Computed values

According to PET-OMat-S (machine-learned potential), a neutral vacant In site in luzonite-type Ga$_3$InAs$_4$ (pure-element reservoirs, 32-atom supercell) has a defect formation energy of 2.8 eV.

According to PBEsol, Ge-site Sb in GeSi$_3$O$_8$ (space group Immm) (1 of 4 replaced) has a net spin moment of the cell of 0.924 μB and a largest spin moment on one atom of 0.287 μB.

According to PBE, Si-site Ga (site 4 of 4) in silica (space group P1) (1 of 8 replaced) has a lattice constant a of 5.060 Å, a lattice constant b of 7.248 Å, a lattice constant c of 7.256 Å, a mean distance from the doped site to its 4 nearest neighbours of 1.844 Å and a change in volume per atom of 2.570 %.

According to LDA, Mg$_2$Ba(10$\bar{1}$0) (space group P6$_3$/mmc) (11.2-Å-thick slab) has a mean distance to the nearest neighbour of 3.248 Å, a distance between the film's outermost nuclei of 9.313 Å and a shortest distance between two atoms of 3.018 Å.

According to PBE+D3(BJ), a nanosheet of 3R-MoSSe (space group R3m) (4-layer) (remark: doubtful) has an ionization potential of 3.6 eV.

At the rSCAN level, a neutral vacant Hf site in TiHfCO (space group R3m) (28 atoms per supercell) shows a density of states within about 0.4 eV of the Fermi level of 0.317 states/eV per atom.

At the SevenNet-l3i5 (machine-learned potential) level, Janus PtSSe (space group P3m1) (remark: doubtful: it includes the strain energy of another functional's geometry) shows an energy of formation of -0.3 eV per atom.

At the PBE+D3 level, the (110) surface of Li3Cd (space group Fm-3m) (4.7 Å film) (remark: doubtful: it includes the strain energy of another functional's geometry) shows a surface energy of 0.9 J/m².

According to PBEsol, neutral N at an interstitial site in IrSi$_2$ (space group Fm$\bar{3}$m) (48 atoms per supercell) has a density of states within about 0.4 eV of the Fermi level of 0.348 states/eV per atom.

When bulk TaCuS3 (Pnma) is measured, the band gap is 1.24 eV (photoluminescence). At the HSE06 level, TaCuS$_3$(0 0 1) (space group Pnma) (17.5-Å-thick slab) shows a computed band gap of 1.2 eV.

At the PBEsol level, the (100) surface of InGaP2 (space group Pmn21) (6.0 Å film) shows a surface energy of 0.8 J/m².

At the PBE level, a neutral vacant As site (3-fold site) in GaB$_2$As$_3$ (space group Cm) (pure-element reservoirs, 30-atom supercell) shows a defect formation energy of 2.1 eV.

At the rev-vdW-DF2 level, a nanosheet of B$_2$CTe (space group P3m1) (2-layer) (remark: doubtful: differences from other cells or methods may come from unequal k-meshes, smearings or other settings) shows a density of states within about 0.2 eV of the Fermi level of 0.262 states/eV per atom.

According to r2SCAN, a thin (110)-oriented layer of lanthanum dicarbide (around 14 angstroms thick, outermost lanthanum swapped out for yttrium) has a density of states within about 0.2 eV of the Fermi level of 0.308 states/eV per atom.

According to LDA, Mo$_2$AsP(1 0 0) (space group Pmn2$_1$) (6.6-Å-thick slab) has a density of states within about 0.2 eV of the Fermi level of 0.793 states/eV per atom.

At the PBE0@PBE level, a nanosheet of W$_2$SSe$_3$ (space group P2/m) (thickness 1 layer) (remark: doubtful) shows an electron affinity of 3.1 eV.

According to PBEsol, a thin (001)-oriented layer of lead (~7 Å thick) has a density of states within about 0.2 eV of the Fermi level of 0.808 states/eV per atom.

At the PBE0 level, a nanosheet of tolbachite (copper(II) chloride) (space group C2/m) (thickness 1 layer) shows an electron affinity of 5.1 eV.

At the PET-OMAD-S (machine-learned potential) level, Nb$_2$Ta$_2$HfC$_5$ (space group Imm2) shows a shear modulus (Hill average) of 152.5 GPa, a Young's modulus (Hill average) of 386.7 GPa, a Poisson's ratio (Hill average) of 0.268, a longitudinal speed of sound in a polycrystal of 6.425 km/s, a transverse speed of sound in a polycrystal of 3.616 km/s and an elastic Debye temperature of 535.4 K.

At the PBE+D3(BJ) level, a nanosheet of CdPbTe$_2$ (space group R3m) (2-layer) (remark: doubtful) shows an electron affinity of 4.3 eV.

According to r2SCAN, neutral interstitial Zr in tetragonal FeZr$_2$ (24 atoms per supercell) has a density of states within about 0.4 eV of the Fermi level of 0.948 states/eV per atom.

At the r2SCAN level, a thin (11$\bar{2}$0)-oriented layer of LaLu (around 11 angstroms thick, outermost lanthanum swapped out for scandium) shows a work function of 3.2 eV.

At the PBEsol level, Al$_2$Sc$_3$N$_5$(0 1 0) (space group Immm) (8.8-Å-thick slab) shows an electron affinity of 3.2 eV.

At the PBE0@PBE level, Al$_3$GaO$_6$(11$\bar{2}$0) (space group R$\bar{3}$) (7.3-Å-thick slab) shows an ionization potential of 9.0 eV.